{"compound": "Cd2SeTe", "space_group": "P-4m2", "method": "GW (G0W0@PBE)", "theoretical direct gap Eg,dir [eV]": 1.109}
{"compound": "Pt2NiAg2Cu7", "space_group": "Pmmm, orthorhombic", "system": "biaxially strained by -1.2% in the (001) plane", "method": "DFT-PBEsol", "remark": "doubtful", "N(E) within ~0.4 eV of EF [states/eV per atom]": 0.470}
{"compound": "AgMo7", "space_group": "Im-3m, cubic", "method": "DFT-PBEsol", "N(E) within ~0.2 eV of EF [states/eV per atom]": 0.888}
{"compound": "H2PbCo2As2O10", "space_group": "C2/m, monoclinic", "method": "PET-OMat-S (machine-learned potential)", "average volume per atom [Å³/atom]": 11}
{"compound": "Ta5VC6", "space_group": "P-3m1, trigonal", "system": "uniaxial [11-20] strain of +3%, laterally clamped", "method": "DFT-PBE", "mean nearest-neighbour (NN) spacing [Å]": 2.208, "shortest C–neighbor distance in the first coordination shell [Å]": 2.154, "largest C–ligand distance in the first coordination shell [Å]": 2.275}
{"compound": "Sb2FeGaO6", "space_group": "R3, rhombohedral", "method": "DFT-PBEsol", "average volume per atom [Å³/atom]": 12}
{"compound": "Cs2CaH2Cl2", "space_group": "P4/mmm, tetragonal", "method": "SevenNet-l3i5+D3(BJ) (machine-learned potential)", "formation energy [eV per atom]": -1.4}
{"compound": "MgZn5O6", "space_group": "P3m1, trigonal", "system": "biaxially strained by +1% in the (0001) plane", "method": "rigid-ion Morse (force field)", "energy difference ΔE with respect to the unstrained lattice [meV/atom]": 1.203, "average of the two in-plane principal stresses (tension taken as positive) [GPa]": 1.611}
{"compound": "InSb", "space_group": "Pmmn, orthorhombic", "system": "biaxially strained by +1% in the (100) plane", "method": "revPBE+D3(BJ)", "average volume per atom [Å³/atom]": 28, "experiment": "unstrained InSb (F-43m): volume 34.12 Å³/atom (diffraction)"}
{"compound": "BaSrTi2O6", "space_group": "P4/mmm", "method": "PET-MAD-S 1.6 (machine-learned potential)", "average volume per atom [Å³/atom]": 12}
{"compound": "Hf3Zr3Ti2O16", "space_group": "C2, monoclinic", "system": "biaxially strained by +0.5% in the (010) plane", "method": "SevenNet-l3i5 (machine-learned potential)", "average volume per atom [Å³/atom]": 11}
{"compound": "Al7P4As3", "space_group": "R3m", "method": "GFN1-xTB (tight binding)", "remark": "without LO-TO splitting", "highest phonon wavenumber at q = 0 (without LO–TO splitting) [cm-1]": 432}
{"compound": "HfGeW2O10", "space_group": "Pmm2, orthorhombic", "system": "-3% equibiaxial strain in (001), other strain components zero", "method": "DFT-PBEsol", "mean nearest-neighbour (NN) spacing [Å]": 1.829, "shortest Ge–neighbor distance in the first coordination shell [Å]": 1.768, "largest Ge–ligand distance in the first coordination shell [Å]": 1.918}
{"compound": "defect chalcopyrite HgGa2Se4", "space_group": "I-4, tetragonal", "system": "biaxially strained by -1% in the (001) plane", "method": "PET-MAD-S 1.6 (machine-learned potential)", "average volume per atom [Å³/atom]": 26}
{"compound": "CdZnSSe", "space_group": "P3m1, trigonal", "system": "-2.25% equibiaxial strain in (0001), other strain components zero", "method": "DFT-PBEsol", "energy difference ΔE with respect to the unstrained lattice [meV/atom]": 10.31, "average of the two in-plane principal stresses (tension taken as positive) [GPa]": -3.266}
{"compound": "Ga4Al3N4As3", "space_group": "Cm", "method": "DFT-PBEsol", "N(E) within ~0.4 eV of EF [states/eV per atom]": 0.069}
{"compound": "ThGeO4", "space_group": "I4_1/a, tetragonal", "system": "biaxially strained by -1.5% in the (001) plane", "method": "DFT-PBEsol", "CBM effective mass [m₀]": 0.58}
{"compound": "Ge2SiN4", "space_group": "Cc", "system": "-3% uniaxial strain along [010]", "method": "DFT-r2SCAN", "static εr": 10}
{"compound": "Zn2SeTe", "space_group": "P3m1, trigonal", "method": "PET-MAD-S 1.6 (machine-learned potential)", "average volume per atom [Å³/atom]": 26}
{"compound": "Zr3Si3N8", "space_group": "C2, monoclinic", "method": "HSE06@PBE", "theoretical energy band gap [eV]": 2.8}
{"compound": "Mg3CdSnSiO8", "space_group": "R3m, rhombohedral", "method": "DFT-PBEsol", "formation energy [eV per atom]": -2.3}
{"compound": "PbHfO2S", "space_group": "P4/mmm, tetragonal", "method": "AM05", "hole effective mass mh* harmonically averaged over directions [m₀]": 0.276}
{"compound": "Sn2SiGe3", "space_group": "P3m1, trigonal", "system": "biaxially strained by -0.75% in the (0001) plane", "method": "DFT-r2SCAN", "unit-cell parameter a [Å]": 4.154, "unit-cell edge length c [Å]": 20.79, "ρ_calc [g cm⁻³]": 5.166, "mean nearest-neighbour (NN) spacing [Å]": 2.530, "shortest Sn–neighbor distance in the first coordination shell [Å]": 2.567, "largest Sn–ligand distance in the first coordination shell [Å]": 2.668}
{"compound": "In4GaAlN6", "space_group": "Cm, monoclinic", "method": "revPBE", "theoretical direct gap Eg,dir [eV]": 0.345}
{"compound": "TaMoB2", "space_group": "R-3m, rhombohedral", "method": "rSCAN", "N(E) within ~0.2 eV of EF [states/eV per atom]": 0.318, "Fermi velocity averaged over the Fermi surface [10⁵ m/s]": 5.340}
{"compound": "HfP2S6", "space_group": "Fdd2, orthorhombic", "system": "biaxially strained by +0.5% in the (001) plane", "method": "DFT-PBEsol", "hole effective mass mh* harmonically averaged over directions [m₀]": 1.516, "energy difference ΔE with respect to the unstrained lattice [meV/atom]": -0.003, "average of the two in-plane principal stresses (tension taken as positive) [GPa]": 0.080}
{"compound": "4H-SiC", "method": "PET-OMat-S (machine-learned potential)", "formation energy [eV per atom]": -0.3, "experiment": "formation enthalpy -66.6 kJ/mol (4H)"}
{"compound": "TiPtNi2Si4", "space_group": "Pm, monoclinic", "system": "P = 10 GPa", "method": "WC", "remark": "doubtful: the average over energy may be far from the value at the Fermi level itself, and can even change the other way", "N(E) within ~0.2 eV of EF [states/eV per atom]": 0.534}
{"compound": "ZnSnO2", "space_group": "I4mm, tetragonal", "method": "PBE+D3(BJ)", "remark": "without LO-TO splitting", "highest phonon wavenumber at q = 0 (without LO–TO splitting) [cm-1]": 523}
{"compound": "HfO2", "space_group": "C2/m", "method": "DFT-PBEsol", "CBM effective mass [m₀]": 2.76}
{"compound": "ZrVSe4", "space_group": "P4/mmm, tetragonal", "method": "PET-OMat-S (machine-learned potential)", "formation energy [eV per atom]": -0.7}
{"compound": "HgSiNP", "space_group": "P3m1", "method": "optB88-vdW", "bulk modulus [GPa]": 87}